compound & space group & method & mean atomic volume [Å³ per atom] & expt. \\
\hline
SnSiO$_4$ & P2$_1$ & DFT (LDA) & 13.5 & - \\
Ge$_2$SbAuTe$_5$ & P3m1 & DFT-PBE & 28.1 & - \\
In$_3$Al$_2$GaZn$_3$O$_{12}$ & Cm & MACE-MPA-0 (machine-learned potential) & 11.8 & - \\
BiSbTe$_3$ & R3m & PET-OMat-S+D3(BJ) (machine-learned potential) & 32.9 & - \\
Ga$_2$AlSb$_3$ & P3m1 & PET-MAD-S 1.6 (machine-learned potential) & 29.1 & - \\
BaFeCoAs$_2$ & I$\bar{4}$m2 & MACE-MPA-0 (machine-learned potential) & 19.8 & - \\
Au$_3$Ga$_3$Sb$_2$ & Pmm2 & PET-OMAD-S (machine-learned potential) & 22.1 & - \\
As$_4$SeS$_5$ & Cm & PBE+D3(BJ) & 20.9 & - \\
rock-salt NbC & Fm-3m & DFT (r2SCAN) & 11.3 & volume = 11.16 Å³/atom (diffraction) \\
Ge2SbScSe5 & P3m1 & rev-vdW-DF2 & 24.1 & - \\
Ca$_3$BN$_3$ & P4/mmm & DFT-PBE & 14.8 & volume = 14.78 Å³/atom (diffraction) \\
4H-tin disulfide & - & PBE+D3(BJ) & 22.6 & - \\
dihafnium sulfide & P6$_3$/mmc & DFT-PBE & 19.5 & - \\
CaMn2Ge2 & I4/mmm & MACE-MPA-0 (machine-learned potential) & 17.5 & volume = 18.92 Å³/atom (diffraction) \\
TaNb$_3$AsP$_3$ & Cm & DFT-PBE & 16.4 & - \\
Cd3Mn2ZnO6 & Cm & PET-OMat-S (machine-learned potential) & 15.2 & - \\